Sn₂SSe₂Te [P3m1] (under biaxial strain of +2% in the (0001) plane) was studied in PBE+D3(BJ), where its computed band gap equals 0.00 eV.
Nb₈C₃N₅ [Amm2] (under uniaxial strain of +2.25% in the [010] direction, other dimensions fixed) was studied in AM05, where its computed band gap equals 0.00 eV.
Within DFT-PBEsol, In₄YSc₃N₈ [P3m1] (under biaxial strain of -3% in the (112̄0) plane) is found to have a computed band gap of 0.80 eV.
defect chalcopyrite HgGa₂Se₄ was studied in HSE06@PBE, where its computed band gap equals 1.80 eV. Measurements on it find a band gap of 1.95 eV (single crystal, photoelectric measurements).
In4Ga3As7 [R3m] (-2% biaxial strain in the (0001) plane) was studied in DFT-PBEsol, where its computed band gap equals 0.00 eV.
Within DFT-PBE, SrCaZr2O6 [Pmm2] is found to have a computed band gap of 3.36 eV.
Within HSE06@PBE, ZnSiS₃ [R3c] (-1% uniaxial deformation along [0001]) is found to have a computed band gap of 1.23 eV.
Within HSE06@PBE, CsKSe [F4̄3m] is found to have a computed band gap of 2.73 eV.
cubic BN (under biaxial strain of -0.8% in the (001) plane) was studied in revPBE+D3(BJ), where its computed band gap equals 4.38 eV. Experiment gives unstrained BN (zincblende, F-43m) a band gap of 6.4 eV (300 K).
Within vdW-DF-C09, a 2D form of InSe (strained +2.4% along both in-plane axes) is found to have a computed band gap of 1.31 eV.
Hf₂N₂S [P6₃/mmc] was studied in PBE+SOC, where its computed band gap equals 0.86 eV.
cubic CsSnBr₃ (under biaxial strain of -1.2% in the (111) plane) was studied in GW (G0W0@PBE), where its computed band gap equals 0.76 eV.
Within DFT-PBEsol, Ti2NF2Cl [Pmmm] (-1% uniaxial strain along [010]) is found to have a computed band gap of 0.00 eV.
Cd2SSe [P-4m2] (-3.6% biaxial strain in the (001) plane, other dimensions held) was studied in mBJ, where its computed band gap equals 2.22 eV.
AgCuO [Cmme] was studied in PBEsol+D3(BJ), where its computed band gap equals 0.18 eV.
Within HSE06@PBE, MgZn₂O₃ [P3m1] is found to have a computed band gap of 3.15 eV. In the lab, MgZn2O3 (alloy, P63mc) shows a band gap of 3.99 eV (film, optical transmission).
scheelite-type AgTcO₄ [I4₁/a] was studied in r²SCAN+SOC, where its computed band gap equals 1.67 eV.
Within DFT-PBE, AgIn [P4/mmm] (biaxially strained by +3.6% in the (001) plane, cell otherwise fixed) is found to have a computed band gap of 0.00 eV.
Sr₂ZrSnO₆ [P4/m] (under biaxial strain of -1% in the (110) plane) was studied in HSE06@PBE, where its computed band gap equals 5.32 eV.
Within HSE06@PBE, Pb₂BiTaO₆ [R3̄] (under uniaxial strain of +2% in the [112̄0] direction, other dimensions fixed) is found to have a computed band gap of 2.90 eV.
PbZnS2 [R3m] was studied in vdW-DF-cx, where its computed band gap equals 0.67 eV.
BC2N [Pmm2] was studied in TASK, where its computed band gap equals 2.14 eV. In experiments on BC2N (phase not stated), the band gap is 2.0 eV.
Within DFT-PBEsol, Ti₄GaC₂Bi [P6̄m2] (-0.75% uniaxial deformation along [0001]) is found to have a computed band gap of 0.00 eV.
Within PBE+D3(BJ), Li₄AgCuP₂ [R3m] is found to have a computed band gap of 0.55 eV.
Within DFT-r2SCAN, rock-salt CsF [Fm3̄m] is found to have a computed band gap of 6.11 eV. When it is measured, the band gap is 10.0 eV.
CuPtNiGa [F4̄3m] was studied in DFT-r2SCAN, where its computed band gap equals 0.00 eV.
ordered W₀.₂₅Mo₀.₇₅Te₂ [Imm2] was studied in HSEsol, where its computed band gap equals 1.20 eV.
Within HSEsol, SiSn [P-6m2] is found to have a computed band gap of 0.49 eV.
VSn₂S₃Se₃ [P3m1] (under biaxial strain of -3% in the (0001) plane) was studied in DFT (LDA), where its computed band gap equals 0.00 eV.
Within DFT-PBE, Sr₂HfZrO₆ [Amm2] (pressurized to 8 GPa) is found to have a computed band gap of 3.61 eV.
Within HSE06@PBE, SrF₂ [Pnma] is found to have a computed band gap of 9.09 eV.
Within PW91, PbHgTe2 [R-3m] is found to have a computed band gap of 0.00 eV.